When Si (Fd-3m) is measured, the volume is 20.02 Å³/atom (300 K, diffraction). DFT (PBEsol) gives diamond cubic silicon (No. 227) a volume of 20.3 Å³ per atom.
DFT (PBEsol) gives HfPtNi2Si4 (No. 6) a volume of 13.9 Å³ per atom.
DFT-LDA predicts that SnGe3SSe3 (Pm) (at 2 GPa) has a volume of 21.6 Å³ per atom.
r2SCAN meta-GGA predicts that Pb2HfTiO6 (No. 225) (+2.25% equibiaxial strain in (001)) has a volume of 13.4 Å³ per atom.
When BaBiO3 (C2/m) is measured, the volume is 16.35 Å³/atom (diffraction). MACE-MPA-0 (machine-learned potential) gives simple cubic barium bismuthate a volume of 17.3 Å³ per atom.
r2SCAN meta-GGA gives Ca2AlTaO6 (P4/mmm) a volume of 11.6 Å³ per atom.
DFT-LDA gives Ge2Sc2Te5 (No. 164) (under uniaxial strain of +0.75% in the [0001] direction) a volume of 26.6 Å³ per atom.
LDA+U predicts that SnSiO4 (No. 65) has a volume of 9.7 Å³ per atom.
r2SCAN meta-GGA gives PbZrO2Se (P4/mmm) (at 12 GPa) a volume of 17.3 Å³ per atom.
r2SCAN meta-GGA gives BaSrPb2O6 (No. 123) a volume of 15.5 Å³ per atom.
DFT-LDA gives ZrHfO4 (I-4m2) a volume of 13.7 Å³ per atom.
DFT (PBEsol) predicts that Mo3Cr3Pb2 (No. 155) has a volume of 15.5 Å³ per atom.
PET-OMAD-S (machine-learned potential) gives AgIn (C2/m) (remark: doubtful: it relaxed to a cell whose proportions differ from the given one's by over 8%) a volume of 19.9 Å³ per atom.
MACE-MPA-0 (machine-learned potential) predicts that Ba2ZrTiO6 (No. 123) (-2.4% equibiaxial strain in (001)) has a volume of 13.8 Å³ per atom.
Experimentally, NaCuSe (P4/nmm) has a volume of 19.11 Å³/atom (diffraction). revPBE gives NaCuSe (No. 129) a volume of 20.3 Å³ per atom.
DFT (PBE) predicts that Hf3ZrN4 (No. 139) (+1.2% equibiaxial strain in (110)) has a volume of 12.0 Å³ per atom.
MACE-MPA-0 (machine-learned potential) gives PbSnNb2O6 (No. 123) a volume of 13.9 Å³ per atom.
DFT (PBEsol) predicts that O3-NaTiO2 (R-3m) has a volume of 10.4 Å³ per atom.
DFT (PBEsol) predicts that Pd6AlBBi (No. 174) (under uniaxial strain of -3.6% in the [0001] direction) has a volume of 14.6 Å³ per atom.
Stillinger-Weber (force field) gives Hg3S2Se (No. 119) a volume of 26.1 Å³ per atom.
revPBE gives rubidium hydroxide (No. 63) (+1% equibiaxial strain in (001)) (remark: doubtful: it relaxed to a cell whose proportions differ from the given one's by over 8%) a volume of 21.4 Å³ per atom.
DFT (PBE) gives Pb2SbVO6 (No. 38) (+0.75% equibiaxial strain in (100)) a volume of 19.6 Å³ per atom.
DFT (PBEsol) gives NaLaPb2O6 (No. 123) a volume of 14.9 Å³ per atom.
SCAN predicts that SnSi3 (No. 160) (under uniaxial strain of -3% in the [0001] direction) has a volume of 23.0 Å³ per atom.